compound  space group  case  functional  remark  result  measured
HfNb2Ru3  P4/mmm  -  BEEF-vdW  -  D(E) averaged from about 0.2 eV below to about 0.2 eV above EF 1.236 states/eV per atom  -
Cs4H4S2TeSe  Cm  -  DFT (LDA)  -  calculated bandgap energy 2.59 eV  -
famatinite Cu3SbS4  I-42m  +2% strain along the [100] axis, no transverse cell relaxation  DFT (r2SCAN)  without LO-TO splitting  highest-frequency Γ mode without LO–TO splitting 306 1/cm  Cu3SbS4 (I-42m): highest zone-centre phonon 344 cm⁻¹ (film, Raman)
barium disulfide (BaS2)  I4/mcm  (001) biaxial strain, ε = +1%  DD-r2SCANH  -  calculated lowest direct bandgap 3.308 eV  -